GGA-PBE predicts that Ni6MoSi6 (space group P6/mmm, #191) has a D_calc of 6.611 g cm⁻³, a nearest-neighbor distance averaged over all atoms of 2.376 Å, a lattice parameter a of 4.875 Å, a c of 7.525 Å and a Ni-site bond length averaged over the 10 nearest neighbours of 2.420 Å.
optB88-vdW predicts that NbMoN2I2 (space group P-6m2, #187) has a density of states within about 0.2 eV of the Fermi energy of 0.693 states/eV per atom.
GGA-PBE gives MgZnGe2O6 (space group R3, #146) (remark: doubtful: it includes the strain energy of another functional's geometry) a ΔE_f of -1.8 eV atom⁻¹.
GGA-PBEsol predicts that ZrWMo2N4 (space group P2/m, #10) (+3% strain applied along the [010] axis) has a theoretical band gap of 0.0 eV.
r²SCAN predicts that Ge4C (space group I-4m2, #119) has a lowest zone-center optical phonon frequency (negative if imaginary) of 66.52 cm⁻¹.
optB88-vdW gives PdAu3Ag (space group P3m1, #156) a density of states within about 0.2 eV of the Fermi energy of 0.326 states/eV per atom.
PET-OMat-S (machine-learned potential) predicts that Al5As2Sb3 (space group R3m, #160) has a lowest zone-center optical phonon frequency (negative if imaginary) of 39.25 cm⁻¹.
GGA-PBEsol gives WCrSe6 (space group P4/mmm) a volume of 28 Å3/atom.
PET-OMat-S (machine-learned potential) predicts that 15R-ZnS (space group R3m, #160) has a structural energy difference relative to the P63mc form of 0.36 meV atom⁻¹.
PET-MAD-S 1.6 (machine-learned potential) gives Ga3AlN3P (space group Cm, #8) (-3% strain applied along the [001] axis) a volume of 13 Å3/atom.
GGA-PBEsol gives TaNb6N7 (space group R-3, #148) a theoretical band gap of 0.0 eV.
MACE-MPA-0 (machine-learned potential) predicts that K2TaCl6 (space group Fm-3m) has a volume of 29 Å3/atom. Experiment gives it a volume of 27.72 Å³/atom (293 K, diffraction).
SCAN gives Pb4SSe3 (space group P-6m2) a volume of 35 Å3/atom.
GGA-PBE predicts that CdSn2O3 (space group C2/m) (-2.4% uniaxial strain along [010]) has a volume of 18 Å3/atom.
GW (G0W0@PBE) gives half-Heusler HfNiSi (at a pressure of 8 GPa) a theoretical minimum direct energy gap of 1.838 eV.
GGA-PBE predicts that WMo2 (space group Fmmm) (-2% uniaxial strain along [010]) has a lattice parameter a of 3.190 Å, a b of 4.397 Å, a c of 13.54 Å, a D_calc of 13.14 g cm⁻³, a nearest-neighbor distance averaged over all atoms of 2.716 Å and a shortest W–neighbor distance in the first coordination shell of 2.716 Å.